Simulation summary

Calculations on CuGe$_2$Pt (Pnnm, #58) with PET-OMat-S (machine-learned potential) yield a V/N of 16.8 Å³ per atom. With PBE+D3(BJ), we obtain for trigonal Te (+1% uniaxial strain along [1-100]) a V/N of 32.2 Å³ per atom. As measured, unstrained Te (P3121) has a volume of 34.00 Å³/atom (diffraction). With GGA-PBE, we obtain for AsCl$_2$GeK (P$\bar{6}$m2, #187) (at 4.5 GPa) a V/N of 26.5 Å³ per atom. With r²SCAN, we obtain for Nb3Ta3Al2 (Pmm2) a V/N of 17.4 Å³ per atom. With GGA-PBE, we obtain for GeN$_8$Si$_5$ (Pm, #6) (+1.6% uniaxial strain along [100]) a V/N of 11.0 Å³ per atom. With PET-OMAD-S (machine-learned potential), we obtain for Ba$_2$O$_6$TiZr (P4/mmm, #123) (-1% uniaxial strain along [001]) a V/N of 13.5 Å³ per atom. Calculations on HfTi3N4 (C2/m) (+4.5% biaxial strain in the (001) plane) with GGA-PBE yield a V/N of 10.8 Å³ per atom. Calculations on T2-Al$_2$C$_2$Mg (P$\bar{3}$m1, #164) (+1.2% biaxial strain in the (0001) plane) with GGA-PBEsol yield a V/N of 11.6 Å³ per atom. As measured, unstrained Al2C2Mg (P-3m1) has a volume of 11.49 Å³/atom (298 K, diffraction). With GFN1-xTB (tight binding), we obtain for HfTi3O8 (C2/m) (-1.6% uniaxial strain along [001]) a V/N of 9.6 Å³ per atom. Calculations on RhPtP2F2 (P3m1) (at 1.5 GPa) with rev-vdW-DF2 yield a V/N of 15.6 Å³ per atom. With revTPSS, we obtain for rutile GeO$_2$ (+2% biaxial strain in the (001) plane) a V/N of 9.6 Å³ per atom. Experiment gives unstrained GeO2 (P42/mnm) a volume of 9.22 Å³/atom (diffraction). With GGA-PBEsol, we obtain for BaO$_6$SrTi$_2$ (R3m, #160) (+2% biaxial strain in the (0001) plane) a V/N of 12.7 Å³ per atom. Calculations on inverse Heusler Mn2CoAl (F-43m) (+0.8% biaxial strain in the (001) plane) with GGA-PBEsol (remark: doubtful) yield a V/N of 11.3 Å³ per atom. Calculations on HfS$_4$Sn (Cmmm, #65) with GGA-PBEsol yield a V/N of 22.5 Å³ per atom. Calculations on AlBSb$_2$ (R3m, #160) with PET-MAD-S 1.6 (machine-learned potential) yield a V/N of 23.6 Å³ per atom. Calculations on antiperovskite AlNTi$_3$ (+3% uniaxial strain along [110]) with GGA-PBE yield a V/N of 14.2 Å³ per atom.